{"formula": "KRhSe2", "sg": "P-3m1", "case": "on the lattice of KRhS2", "xc": "hybrid DFT (HSE06)", "lowest optical phonon at the zone centre (negative if imaginary) [cm⁻¹]": 132.7}
{"formula": "tetragonal Mn3AsTe4", "sg": "I-42m", "xc": "hybrid DFT (HSE06)", "remark": "not the ground state", "net moment [μB/atom]": 1.75}
{"formula": "2H-VTe2", "sg": "P63/mmc", "xc": "DFT-PBEsol", "density of states within about 0.2 eV of the Fermi level [states/eV per atom]": 0.414, "spin polarisation near the Fermi level [%]": -36.22, "largest spin moment on one atom [μB]": 0.857}
{"formula": "tetragonal NiCoS2", "sg": "P-4m2", "xc": "rev-vdW-DF2", "net moment [μB/atom]": 0.00}
{"formula": "orthorhombic V3Ru", "sg": "Immm", "xc": "SevenNet-l3i5 (machine-learned potential)", "energy of formation [eV/atom]": -0.17}
{"formula": "cubic double perovskite Sr2MnWO6", "sg": "Fm-3m", "experimental value": "Sr2MnWO6 (P21/c): volume = 12.92 Å³/atom (diffraction)", "xc": "HSE12s", "volume [Å³/atom]": 12.9}
{"formula": "alpha-SnS", "sg": "Pnma", "case": "+2.4% biaxial strain in the (010) plane, other dimensions held", "xc": "PET-OMat-S (machine-learned potential)", "remark": "without LO-TO splitting", "top optical phonon [cm-1]": 277}
{"formula": "orthorhombic Ta5Mo", "sg": "Cmmm", "xc": "hybrid DFT (HSE06)", "energy of formation [eV/atom]": -0.06}
{"formula": "monoclinic Be2Sn2BiSb3", "sg": "C2", "xc": "hybrid DFT (HSE06)", "remark": "doubtful: it includes the strain energy of another functional's geometry", "energy of formation [eV/atom]": 0.00}
{"formula": "hexagonal ZrAgIn", "sg": "P63/mmc", "xc": "hybrid DFT (HSE06)", "density of states within about 0.2 eV of the Fermi level [states/eV per atom]": 0.569, "shear modulus (Hill average) [GPa]": 55.35, "Young's modulus (Hill average) [GPa]": 140.6, "Poisson's ratio (Hill average)": 0.270, "longitudinal speed of sound in a polycrystal [km/s]": 4.558, "transverse speed of sound in a polycrystal [km/s]": 2.557}
{"formula": "monoclinic Zn4AsPN6", "sg": "Cm", "xc": "DFT (LDA)", "volume [Å³/atom]": 10.6}
{"formula": "BaZrO3", "sg": "I4/mcm", "case": "-1.5% biaxial strain in the (001) plane", "experimental value": "unstrained BaZrO3 (perovskite, Pm-3m): band gap = 5.0 eV (powder, optical spectroscopy)", "xc": "DSH", "calculated band gap [eV]": 6.06}
{"formula": "hcp Re", "sg": "P63/mmc", "experimental value": "a = 2.76, c = 4.458 Å (powder X-ray diffraction), density = 21.02 g/cm³ (given as specific gravity)", "xc": "DFT (r2SCAN)", "lattice constant a [Å]": 2.758, "lattice constant c [Å]": 4.466, "density [g/cm³]": 21.02, "mean distance to the nearest neighbour [Å]": 2.742, "mean distance from Re to its 12 nearest neighbours [Å]": 2.750}
{"formula": "rhombohedral InGa6P7", "sg": "R3m", "case": "+2% equibiaxial strain in (0001), other strain components zero", "xc": "MACE-MPA-0 (machine-learned potential)", "energy relative to the unstrained cell [meV/atom]": 9.560, "mean in-plane stress, positive in tension [GPa]": 3.378}
{"formula": "Ag2InBS4", "sg": "I-4", "xc": "DFT (r2SCAN)", "remark": "without LO-TO splitting", "top optical phonon [cm-1]": 596}
{"formula": "monoclinic K2LaBiS4", "sg": "P2/m", "xc": "DFT-PBEsol", "bulk modulus [GPa]": 41}
{"formula": "trigonal PbH2CdO2Cl2", "sg": "P3m1", "xc": "DFT (r2SCAN)", "mean electron mass [m_e]": 0.35}
{"formula": "KSr2NSe", "sg": "P4/mmm", "xc": "DFT (LDA)", "energy of formation [eV/atom]": -1.16}
{"formula": "Rb3Ag3Sb2", "sg": "R-3m", "xc": "DFT-PBEsol", "lowest optical phonon at the zone centre (negative if imaginary) [cm⁻¹]": 41.47, "mean electronic relative permittivity": 8.231, "long-wavelength refractive index (mean over directions)": 2.869}
{"formula": "tetragonal Li2RaPbSe4", "sg": "I-42m", "xc": "HISS", "calculated band gap [eV]": 2.12}
{"formula": "trigonal Pt2CuAl3", "sg": "P-3m1", "xc": "PET-OMat-S (machine-learned potential)", "volume [Å³/atom]": 14.3}
{"formula": "monoclinic Lu2S2O6ClF", "sg": "Pm", "xc": "SevenNet-0 (machine-learned potential)", "energy of formation [eV/atom]": -2.37}
{"formula": "cubic MnCo2Sn", "sg": "Fm-3m", "experimental value": "saturation moment per atom = 1.27 μB", "xc": "revTPSS", "net moment [μB/atom]": 1.26}
{"formula": "monoclinic SbTe3Se2", "sg": "Pm", "xc": "DFT (LDA)", "volume [Å³/atom]": 28.1}